Calculated properties

Crystal & Space group & Functional & Atomic volume [A^3/atom] & expt. \\
\hline
hexagonal DyAlO$_{3}$ & P6$_{3}$/mmc & r²SCAN & 11.8 & - \\
orthorhombic Cu$_{2}$AsO$_{4}$ & Pnma & r²SCAN+U & 11.0 & - \\
hexagonal La$_{2}$NbRh$_{3}$Be$_{12}$ & P6/mmm & r²SCAN & 12.2 & - \\
rhombohedral BiPSe$_{3}$ & R3c & r²SCAN & 30.3 & - \\
tetragonal ScSbTe & P4/nmm & r²SCAN & 25.6 & - \\
orthorhombic CrO$_{3}$ & Pnma & r²SCAN+rVV10 & 12.7 & CrO3 (Ama2): volume 14.71 Å³/atom (diffraction) \\
CaVO3 & P-1 & r²SCAN+U & 11.9 & - \\
rhombohedral K$_{3}$Sn(B$_{12}$Br$_{12}$)Br$_{3}$ & R3 & r²SCAN & 27.9 & - \\